ZnCdSeTe (P3m1, No. 156)
functional: PBE
ΔE$_{f}$: -0.6 eV per atom

Pd$_{4}$Co$_{2}$Fe (R-3m, No. 166)
functional: EAM (force field)
atomic volume: 13 Å3/atom

cadmium gallium oxide spinel, biaxially strained by +1% in the (001) plane
functional: r²SCAN
remark: without LO-TO splitting
top zone-centre optical mode: 715 cm⁻¹

AlGaAs$_{2}$ (R3m, No. 160), in the GaAlP$_{2}$ lattice
functional: HSE06@PBE
computed E$_{g}$^dir: 2.201 eV

cadmium metastannate (C2/m, No. 12), biaxially strained by +2% in the (001) plane
functional: LDA
longest O bond length in the first coordination shell: 2.224 Å
strain perpendicular to the (001) plane: -2.516 %

MoW$_{2}$Zr (P2/m, No. 10)
functional: PBE
transverse elastic wave velocity in the polycrystal: 2.414 km s⁻¹
elastic-constant Debye temperature T$_{D}$: 313.2 K

thortveitite-type indium digermanate
functional: PET-OMAD-S (machine-learned potential)
atomic volume: 13 Å3/atom
experiment: volume = 12.73 Å³/atom (300 K, diffraction)

Hf$_{2}$SrBaO$_{6}$ (P4/mmm, No. 123), ε_[110] = +1%, uniaxial
functional: RPBE
effective mass of electrons: 0.50 m_e

ZrTi$_{3}$O$_{8}$ (Cmmm, No. 65), in the Hf$_{3}$ZrO$_{8}$ lattice
functional: r²SCAN
computed bandgap: 1.5 eV

Al$_{4}$InN$_{5}$ (R-3m, No. 166), biaxially strained by -2.25% in the (0001) plane
functional: SevenNet-l3i5 (machine-learned potential)
total energy per atom referenced to zero strain: 17.91 meV atom⁻¹
mean in-plane stress (negative in compression): -14.25 GPa

InScYN$_{3}$ (C2/m, No. 12), under 16 GPa
functional: PBEsol
effective mass of electrons: 0.38 m_e

CGeSi$_{14}$ (P-42m, No. 111)
functional: GFN1-xTB (tight binding)
wavenumber of the lowest-lying optical phonon at the Brillouin zone centre (negative if imaginary): 93.67 cm⁻¹

AlGa$_{3}$As$_{4}$ (P3m1, No. 156)
functional: PBEsol
crystallographic density D$_{x}$: 4.888 g cm⁻³
mean nearest-neighbour distance: 2.451 Å
a-axis length: 3.996 Å
unit-cell parameter c: 26.33 Å
average distance from the As site to its 4 nearest neighbors: 2.454 Å

Ti$_{6}$ZrN$_{7}$ (C2/m, No. 12), biaxially strained by -1.6% in the (001) plane
functional: PET-OMAD-S (machine-learned potential)
atomic volume: 9 Å3/atom

TaTiSn$_{2}$O$_{6}$ (Pmm2, No. 25), biaxially strained by +1% in the (001) plane
functional: r²SCAN
computed bandgap: 0.0 eV

double perovskite Ba$_{2}$MgTeO$_{6}$
functional: LAK
effective mass of electrons: 0.37 m_e

CrSe2 (P63/mmc), -2% biaxial strain in the (0001) plane
functional: rev-vdW-DF2
strain perpendicular to the (0001) plane: 1.087 %

ZnCdS$_{2}$ (P-4m2, No. 115), ε_[100] = -4.5%, uniaxial
functional: r²SCAN
remark: without LO-TO splitting
top zone-centre optical mode: 321 cm⁻¹

GaIn$_{3}$Se$_{2}$S$_{2}$ (P3m1, No. 156)
functional: r2SCANh
computed E$_{g}$^dir: 1.608 eV

α-FeSO4 (Cmcm), +1.2% uniaxial strain along [100]
functional: HSE03
computed bandgap: 3.5 eV

PtNi$_{7}$ (Fm-3m, No. 225)
functional: PBE
magnetic moment per atom: 0.6 μB/atom

Hf2TiO6 (P-3m1), at 10 GPa
functional: CHGNet 0.3.0 (machine-learned potential)
atomic volume: 10 Å3/atom

CrNb$_{4}$N$_{5}$ (C2/m, No. 12)
functional: r²SCAN
remark: doubtful: it includes the strain energy of another functional's geometry
ΔE$_{f}$: -1.0 eV per atom

Pt2GeSi (Pmc21), +3% biaxial strain in the (001) plane, other dimensions held
functional: r²SCAN
density of electronic states g(E) within roughly 0.2 eV on either side of the Fermi level: 0.257 states/eV per atom
total energy per atom referenced to zero strain: 29.88 meV atom⁻¹
mean in-plane stress (negative in compression): 9.318 GPa

NbZrPb$_{2}$O$_{6}$ (P4/mmm, No. 123)
functional: PBEsol
density of electronic states g(E) within roughly 0.2 eV on either side of the Fermi level: 0.437 states/eV per atom

NbTaN$_{2}$ (P-6m2, No. 187)
functional: PBE
K$_{0}$: 327 GPa

Mo$_{2}$WNbS$_{8}$ (Pmm2, No. 25), ε_[100] = +2.4%, uniaxial
functional: LDA
computed bandgap: 0.0 eV

Co$_{5}$Tb$_{3}$Si (Imma, No. 74)
functional: PBE
a-axis length: 7.246 Å
length of lattice vector b: 11.32 Å
unit-cell parameter c: 7.163 Å

anatase HfO2 (I41/amd)
functional: PBE0@PBE
computed bandgap: 6.9 eV
experiment: HfO2 (monoclinic, P21/c): band gap = 5.7 eV

Sc$_{2}$Ge$_{2}$S$_{5}$ (P-3m1, No. 164)
functional: PBE
harmonic average of the effective mass of holes over crystal directions: 0.508 m_e

CdBrI, sheet, isotropic in-plane strain of -0.8%
functional: PBE0@PBE
remark: doubtful: the k-points may have missed a band edge, or a crossing of bands
computed bandgap: 4.3 eV

GeSi$_{5}$ (P2/m, No. 10)
functional: PBEsol
a-axis length: 6.696 Å
length of lattice vector b: 3.871 Å
unit-cell parameter c: 9.469 Å
crystallographic density D$_{x}$: 2.883 g cm⁻³
mean nearest-neighbour distance: 2.357 Å
conventional unit cell angle β: 90.02 °